DFT results

Q: What does DFT (PBEsol) give for NbMoAs2 [P-6m2] (+1.2% shear strain between [1-100] and [11-20])?
A: The average nearest-neighbour interatomic distance is 2.589 Å, the shortest As nearest-neighbour distance is 2.561 Å and the d_max from As to its first coordination shell is 2.688 Å.

Q: What does PBE0@PBE give for Ga2GeSiO7 [Cm]?
A: The calculated Eg^dir is 5.697 eV.

Task: estimate the r2SCAN meta-GGA result for Zr2MoRu3Si3 [Amm2] (+2% uniaxial strain along [100]).
Answer: DOS near EF (about ±0.2 eV) 0.544 states/eV per atom, energy difference ΔE with respect to the unstrained lattice 2.513 meV per atom and stress along the uniaxial loading direction (positive for tension) 2.627 GPa

Task: estimate the AM05 result for copper indium oxide [P3m1] (+3% uniaxial strain along [0001]).
Answer: volume per atom 13.9 Å³ per atom
Experiment gives unstrained CuInO2 (R-3m) a volume of 13.60 Å³/atom (diffraction).

Task: estimate the MACE-MPA-0 (machine-learned potential) result for LiH [Fm-3m] (-1.2% biaxial strain in the (111) plane).
Answer: energy difference ΔE with respect to the unstrained lattice 0.867 meV per atom and mean in-plane stress σ∥ (positive = tensile) -1.516 GPa

Q: What does DFT (PBEsol) give for MgZn3O4 [P3m1] (at 6 GPa)?
A: The harmonic average of the effective mass of holes over crystal directions is 0.713 m₀.

Task: estimate the r2SCAN meta-GGA result for indium monobromide [Cmcm].
Answer: a-axis length 4.576 Å, lattice parameter b 12.42 Å, c-axis lattice parameter 4.580 Å, density 4.968 g/cm3 and average nearest-neighbour interatomic distance 2.990 Å
Measurements on InBr (Cmcm) find a = 4.46, b = 12.39, c = 4.73 Å (diffraction, on the paper's own axes) and a density of 4.96 g/cm³ (orthorhombic, 298 K).

Q: What does Vashishta (force field) give for zinc-blende InP [F-43m] (-1.5% biaxial strain in the (001) plane)?
A: The energy difference ΔE with respect to the unstrained lattice is 3.476 meV per atom and the mean in-plane stress σ∥ (positive = tensile) is -1.486 GPa.

Q: What does DFT (PBE) give for Mn3SnC [Pm-3m] (on the lattice of Mn3GeC)?
A: The DOS near EF (about ±0.2 eV) is 0.686 states/eV per atom, the spin polarization near the Fermi level is -39.09 % and the maximum site-projected spin moment is 0.992 μB.
In experiments on unstrained Mn3SnC (cubic antiperovskite, Pm-3m), the ordered moment is 2.4 μB (powder, for Mn, neutron diffraction).

Task: estimate the PBE+D3(BJ) result for InGaSe2 [R3m].
Answer: volume per atom 26.8 Å³ per atom

Q: What does PET-OMat-S (machine-learned potential) give for Ru3MnO8 [C2/m] (+3% biaxial strain in the (001) plane)?
A: The volume per atom is 10.9 Å³ per atom.

Q: What does DFT (PBEsol) give for AgAl [R-3m]?
A: The DOS near EF (about ±0.2 eV) is 0.347 states/eV per atom and the average vF is 9.203 10⁵ m/s.

Q: What does PET-MAD-S 1.6 (machine-learned potential) give for Mo2CuNiAl8 [P4/mmm] (-2.4% biaxial strain in the (100) plane)?
A: The energy difference ΔE with respect to the unstrained lattice is 10.96 meV per atom and the mean in-plane stress σ∥ (positive = tensile) is -4.353 GPa.

Task: estimate the DFT-LDA result for IrCo2PdSi4 [Pm].
Answer: calculated energy band gap 0.00 eV

Q: What does DFT (PBEsol) give for CoNi3Cu2Sn2 [Pm] (+2.4% biaxial strain in the (010) plane, other dimensions held)?
A: The DOS near EF (about ±0.2 eV) is 0.767 states/eV per atom, the spin polarization near the Fermi level is -20.06 %, the energy difference ΔE with respect to the unstrained lattice is 15.64 meV per atom and the mean in-plane stress σ∥ (positive = tensile) is 7.721 GPa.

Q: What does SevenNet-l3i5 (machine-learned potential) give for Ru2BSb [P21]?
A: The volume per atom is 15.3 Å³ per atom.

Q: What does PBE+U give for CoNiO3 [R-3]?
A: The volume per atom is 9.4 Å³ per atom.

Q: What does PBE+D3(BJ) give for Ga4TeSe2S [P3m1] (+3% biaxial strain in the (0001) plane)?
A: The volume per atom is 26.0 Å³ per atom.

Q: What does DFT (PBE) give for a sheet of BiSbSeTe2?
A: The harmonic average of the effective mass of holes over crystal directions is 0.324 m₀.

Q: What does DFT (PBEsol) give for Pt2NiCu3 [P-3m1] (+2% biaxial strain in the (0001) plane, other dimensions held)?
A: The DOS near EF (about ±0.2 eV) is 0.897 states/eV per atom, the spin polarization near the Fermi level is -52.57 % and the maximum site-projected spin moment is 0.764 μB.

Task: estimate the DFT (PBEsol) result for Si3C2Ge [P63mc].
Answer: a-axis length 3.214 Å, c-axis lattice parameter 17.32 Å, density 3.878 g/cm3 and average nearest-neighbour interatomic distance 1.971 Å

Q: What does DFT (PBEsol) give for Pb3F5I [Cmc21] (at 4.5 GPa)?
A: The volume per atom is 18.1 Å³ per atom.

Q: What does HSE06@PBE give for AuPTe2O8 [P2]?
A: The calculated Eg^dir is 1.221 eV.

Q: What does r2SCAN+rVV10 give for VPtS2Se2 [P2/m]?
A: The DOS near EF (about ±0.2 eV) is 0.447 states/eV per atom, the spin polarization near the Fermi level is 59.22 % and the maximum site-projected spin moment is 1.471 μB.

Q: What does PBE+D3(BJ) give for MoReS4 [P-6m2] (at 8 GPa)?
A: The DOS near EF (about ±0.2 eV) is 0.453 states/eV per atom.

Q: What does PET-OMat-S (machine-learned potential) give for TiCoAl2 [Pmn21]?
A: The lowest optical phonon frequency at Γ (imaginary shown as negative) is 121.6 1/cm.

Task: estimate the GLLB-SC result for AlTaO4 [I41md] (+3% biaxial strain in the (001) plane).
Answer: calculated Eg^dir 5.298 eV

Task: estimate the rVV10 result for Mo2WS5Se [P3m1] (remark: doubtful: it includes the strain energy of another functional's geometry).
Answer: ΔHf -0.85 eV atom⁻¹

Task: estimate the PBE+D3 result for AlN [Fm-3m].
Answer: volume per atom 8.3 Å³ per atom
Experimentally, AlN (P63mc) has a volume of 10.43 Å³/atom (diffraction).

Q: What does EAM (force field) give for Cu4Al3 [C2/m] (+1% biaxial strain in the (001) plane)?
A: The volume per atom is 12.9 Å³ per atom.

Task: estimate the DFT (PBE) result for Ga2AlPAs2 [P3m1] (-0.5% biaxial strain in the (0001) plane) (remark: without LO-TO splitting).
Answer: highest optical phonon frequency at Γ 415 1/cm

Task: estimate the optB88-vdW result for Sc5GaN6 [P2/m] (remark: doubtful: it includes the strain energy of another functional's geometry).
Answer: ΔHf -1.89 eV atom⁻¹